DFT (r2SCAN) predicts that hexagonal Zn2LiKAs2 (P-6m2, hexagonal) has a net magnetization of 0.00 μB per atom.

Boltzmann equation in PET-MAD (on a structure that the potential relaxed and DFT didn't) gives Au2InAlS4 (P2/m) (temperature: 300) a phonon mean free path at 50% cumulative lattice thermal conductivity at 300 K (BTE, machine-learning potential) of 28.4 nm.

DFT (PBEsol) gives B33 TiNi (Cmcm) a PBEsol temperature derivative of pressure at constant volume and 300 K of 4.81 MPa/K.

r2SCAN+rVV10 predicts that CuFe2GaTe4 (I-42m) has an E_form of -0.13 eV per atom.

DFT (PBEsol) predicts that orthorhombic ZnErCsTe3 (Cmcm, orthorhombic) has a minimum phonon frequency over Γ-point optical modes and cell-doubling zone-boundary modes (PBEsol) of 11 1/cm.

hybrid DFT (HSE06) gives orthorhombic GaAg2LaS4 (I222, orthorhombic) a theoretical band-gap energy of 1.18 eV.

DFT (r2SCAN) gives cubic Na6MgCH4I8 (F-43m, cubic) a theoretical band-gap energy of 4.34 eV.

PBEsol against the same mixture predicts that Li3(N3)Br2 (C2/m) (compare: mixture) has an energy above the competing phase assemblage at the GGA-PBEsol level of 18 meV atom⁻¹.

DFT (r2SCAN) predicts that tetragonal Th2CeO4Se2 (I4/mmm, tetragonal) has a cell volume per atom of 17.3 Å^3/atom.

r2SCAN+rVV10 predicts that tetragonal BiSbO2I2 (P4mm, tetragonal) has a crystal density of 7.18 g cm⁻³, a formation energy ΔE_cp relative to the most competing phases of 51 meV atom⁻¹ and a cohesion energy of 3.33 eV per atom.

hybrid DFT (HSE06) predicts that orthorhombic ZrCaO3 (Pnma, orthorhombic) has a cell volume per atom of 12.8 Å^3/atom. Experimentally, it has a volume of 12.87 Å³/atom (diffraction).

hybrid DFT (HSE06) gives CsSnF3 (Pm-3m) a theoretical minimum direct band gap of 2.32 eV.

HSE06+D3 predicts that rhombohedral InKS2 (R-3m, rhombohedral) has an E_form of -1.13 eV per atom.

r2SCAN, from the optical spectrum gives LiPtBi (F-43m) a plasma frequency of the conduction electrons of 6.49 eV.

DFT (r2SCAN) predicts that tetragonal Zr3LiN4 (I4/mmm, tetragonal) has a r2SCAN electron-phonon resistivity at 300 K in the lowest-resistivity direction of 20.32 micro-ohm cm, a maximum-to-minimum directional resistivity ratio from the r²SCAN functional of 1.67, an electrical resistivity due to phonon scattering at 77 K, calculated with Ziman's formula and the r2SCAN functional of 1.60 micro-ohm cm, a phonon-limited temperature coefficient of resistivity α (300 K) of 0.47 % per K, a Drude momentum relaxation time at T = 300 K calculated with r²SCAN of 9.5 fs and a Drude plasma frequency calculated with r2SCAN of 4.67 eV.

hybrid DFT (HSE06) gives orthorhombic InNaTe (Cmcm, orthorhombic) a theoretical band-gap energy of 0.36 eV.